Calculated properties

Q: What does BEEF-vdW give for Ba3Er2P4S16 (Pbcn, #60)?
A: The lattice parameter a is 19.482 angstrom, the cell length b is 10.433 angstrom and the cell parameter along the c axis is 12.793 angstrom.
Measurements on it find a = 19.078, b = 10.241, c = 12.568 Å (293 K, diffraction, on the paper's own axes).

Q: What does PBE give for Ba4Au3Ge20 (Pm-3n, #223)?
A: The lattice parameter a is 10.967 angstrom.
Experimentally, it has a = 10.797 Å (clathrate type I, 298 K).

Task: estimate the r2SCAN+D3 result for skutterudite CeFe4P12.
Answer: bulk modulus B 176 GPa
Measurements on it find a bulk modulus of 162 GPa (filled skutterudite, high-pressure X-ray diffraction).

Task: estimate the HSE06 result for LiN3 (C2/m, #12).
Answer: average volume per atom 11.0 A^3/atom

Task: estimate the r2SCAN+rVV10 result for rutile SnO2.
Answer: elastic stiffness coefficient c33 443 GPa, elastic stiffness coefficient c44 100 GPa and elastic stiffness coefficient c66 210 GPa
In experiments on it, the C33 is 449.6 GPa (cassiterite (rutile structure), 298 K), the C44 is 103 GPa (single crystal, ultrasonic pulse superposition) and the C66 is 207.4 GPa (single crystal).

Q: What does RPBE give for perovskite NaMnF3?
A: The spin magnetic moment μS on the manganese atom is 4.22 Bohr magnetons.

Q: What does rev-vdW-DF2 give for GdB6 (Pm-3m, #221)?
A: The shear modulus (isotropic average) is 97.5 GPa, the E (polycrystalline average) is 246 GPa, the isotropic Poisson's ratio is 0.260, the elastic stiffness coefficient c11 is 466 GPa, the elastic stiffness coefficient c12 is 22.8 GPa and the elastic stiffness coefficient c13 is 22.8 GPa.
As measured, GdB6 (Pm-3m) has a Young's modulus of 209 GPa (polycrystal, 96.7% dense), a C11 of 467 GPa (single crystal, 200 K, ultrasonic) and a C12 of 51 GPa (single crystal, 200 K, ultrasonic).

Q: What does PBEsol give for Ba3MgSb2O9 (P63/mmc)?
A: The electronic contribution to the dielectric constant is 4.06.

Task: estimate the r2SCAN result for LaAu (Pnma, #62).
Answer: lattice parameter a 7.645 angstrom, cell length b 4.877 angstrom and cell parameter along the c axis 5.914 angstrom
Experiment gives it a = 7.605 Å (single crystal, 295 K, single-crystal X-ray diffraction, on the paper's own axes).

Task: estimate the HSE06 result for Pt2B (P63/mmc).
Answer: heat of formation -0.27 eV per atom

Q: What does r2SCAN give for schafarzikite (FeSb2O4)?
A: The average volume per atom is 15.8 A^3/atom.
Measurements on it find a volume of 15.60 Å³/atom (diffraction).

Q: What does vdW-DF-cx give for rhombohedral perovskite LaAlO3?
A: The lattice parameter a is 5.364 angstrom and the cell parameter along the c axis is 13.080 angstrom.
As measured, it has a = 3.793 Å (perovskite, pseudocubic perovskite cell).

Q: What does PBEsol give for LuN (Fm-3m, #225)?
A: The average volume per atom is 13.1 A^3/atom.
Experimentally, it has a volume of 13.53 Å³/atom (diffraction).

Q: What does BLYP give for cubic Laves phase HoRh2?
A: The lattice parameter a is 7.635 angstrom.
When it is measured, a = 7.426 Å (C15 Cu2Mg type).

Q: What does revPBE+D3 give for tetragonal zircon BiVO4 (I41/amd, #141)?
A: The lattice parameter a is 7.323 angstrom and the cell parameter along the c axis is 6.472 angstrom.
In experiments on BiVO4 (I41/amd), a = 7.3, c = 6.457 Å (powder).

Q: What does r2SCAN+D4 give for Li2ZnGe (F-43m)?
A: The heat of formation is -0.36 eV per atom.